Computed values

tetragonal Rb2NaCaBiSe (#129) by r²SCAN+rVV10 => volume 36.4 Å³/atom
monoclinic LaGa3O6 (#15) by hybrid DFT (HSE06) => volume 12.3 Å³/atom
YScTe2Se2 (P21/c) by DFT (r2SCAN) => volume 28.0 Å³/atom
β-FeB (#62) by DFT (r2SCAN) => volume 8.1 Å³/atom; vs observed: volume 8.23 Å³/atom (300 K, diffraction)
YRh4B4 (P42/nmc) by DFT (r2SCAN) => volume 11.6 Å³/atom; vs observed: volume 11.59 Å³/atom (diffraction)
orthorhombic Ac3ThBi4 (#65) by DFT (r2SCAN) => volume 39.0 Å³/atom
tetragonal CsZn2Bi2 (#139) by DFT (r2SCAN) => volume 32.4 Å³/atom
orthorhombic Bi8Ni8O23 (#26) by r²SCAN+U => volume 12.7 Å³/atom